When Mo3Fe3SnGe [Pm] is calculated with PBE, the density of states within about 0.2 eV of the Fermi level is 0.654 states/eV per atom, the spin polarisation near the Fermi level is -8.48 % and the largest spin moment on one atom is 2.239 μB.
When NbMo3S8 [Imm2, orthorhombic] ((001) biaxial strain, ε = -0.5%) is calculated with GFN1-xTB (tight binding), the calculated band gap is 0.00 eV.
When cadmium sulphide [P6_3mc, hexagonal] is calculated with PET-MAD-S 1.6 (machine-learned potential), the volume is 25.4 Å³ per atom. Measurements on CdS (F-43m) find a volume of 24.81 Å³/atom (diffraction).
We ran PBEsol on Ru2Ir5Co5 [P3m1, trigonal] (remark: doubtful) and found that its density of states within about 0.4 eV of the Fermi level is 1.179 states/eV per atom.
We ran HSEsol on Hf3GeO8 [Amm2, orthorhombic] (cell parameters taken from Hf3ZrO8) and found that its calculated band gap is 3.31 eV.
We ran PBE on KAgH2O2 [Pm, monoclinic] and found that its mean electron mass is 0.47 electron masses.
When In4NP3 [R3m, rhombohedral] is calculated with BLYP (remark: doubtful: it includes the strain energy of another functional's geometry), the energy of formation is -0.09 eV per atom.
When Ta10Ge3Si3 [Fmm2, orthorhombic] is calculated with LDA (remark: doubtful: it includes the strain energy of another functional's geometry), the energy of formation is -0.49 eV per atom.
We ran PBEsol on InSb-IV [Cmcm] and found that its lattice constant a is 6.023 Å, its lattice constant b is 6.236 Å, its lattice constant c is 17.28 Å, its density is 7.263 g/cm³ and its mean distance to the nearest neighbour is 2.994 Å. Experiment gives InSb (cubic -43m, F-43m) a density of 5770 kg/m³.
When hcp Cu [P63/mmc] (+1.2% biaxial strain in the (11-20) plane) is calculated with GFN1-xTB (tight binding), the lowest optical phonon at the zone centre (negative if imaginary) is 60.77 cm⁻¹.
We ran HSE06 on NaCuS [P4/nmm] (on the lattice of NaCuSe) and found that its calculated band gap is 1.23 eV.
When Li3RuC4 [Immm, orthorhombic] is calculated with PBEsol, the lowest optical phonon at the zone centre (negative if imaginary) is 167.7 cm⁻¹.
When hexagonal close-packed elemental silver ((10-10) biaxial strain, ε = -1.2%) is calculated with SCC-DFTB (tight binding), the lowest optical phonon at the zone centre (negative if imaginary) is 38.99 cm⁻¹.
When SnSiO4 [P2, monoclinic] (-4.5% uniaxial strain parallel to [010]) is calculated with PBE, the calculated smallest direct gap is 2.154 eV.
We ran SevenNet-l3i5 (machine-learned potential) on Au2PdInSn4 [P2/m, monoclinic] ((001) biaxial strain, ε = -0.75%) and found that its energy relative to the unstrained cell is 0.456 meV/atom and its mean in-plane stress, positive in tension is -0.398 GPa.
We ran PBE on Ag3Cu3N2 [P-4m2, tetragonal] (+0.75% uniaxial strain parallel to [110]) and found that its hole mass (harmonic mean over directions) is 0.271 m_e, its energy relative to the unstrained cell is 0.123 meV/atom and its uniaxial stress, positive in tension is 0.341 GPa.
When TiWC [P3m1, trigonal] is calculated with PET-OMAD-S (machine-learned potential), the shear modulus (Hill average) is 102.8 GPa, the Young's modulus (Hill average) is 268.5 GPa, the elastic constant C11 is 427.5 GPa, the elastic constant C12 is 132.1 GPa, the elastic constant C13 is 135.3 GPa and the elastic constant C33 is 412.9 GPa.
We ran LDA on PbSi4C7 [P-6, hexagonal] and found that its volume is 13.3 Å³ per atom.
We ran HSE06 on Ga3Al2As4Sb [R3m, rhombohedral] and found that its calculated smallest direct gap is 0.600 eV.
We ran PBE on Pb3Si5 [P3m1] (+4.5% shear strain between [11-20] and [1-100]) and found that its density of states within about 0.2 eV of the Fermi level is 0.265 states/eV per atom.
We ran SevenNet-l3i5 (machine-learned potential) on In3ScN4 [P3m1, trigonal] (cell parameters taken from In3AlN4) and found that its elastic constant C44 is 37.96 GPa, its Poisson's ratio (Hill average) is 0.374, its longitudinal speed of sound in a polycrystal is 5.895 km/s, its transverse speed of sound in a polycrystal is 2.643 km/s and its elastic Debye temperature is 362.4 K.
When Li2MgSi2O6 [R-3] (at 6 GPa) is calculated with PBE+D3, the hole mass (harmonic mean over directions) is 2.237 m_e.
When Mo4S7Se [Pm, monoclinic] (+1.5% uniaxial strain parallel to [010]) is calculated with HSE06@PBE, the calculated smallest direct gap is 1.832 eV.
We ran PBE on GeSiO4 [Cmmm, orthorhombic] (under an applied pressure of 8 GPa) and found that its volume is 8.6 Å³ per atom.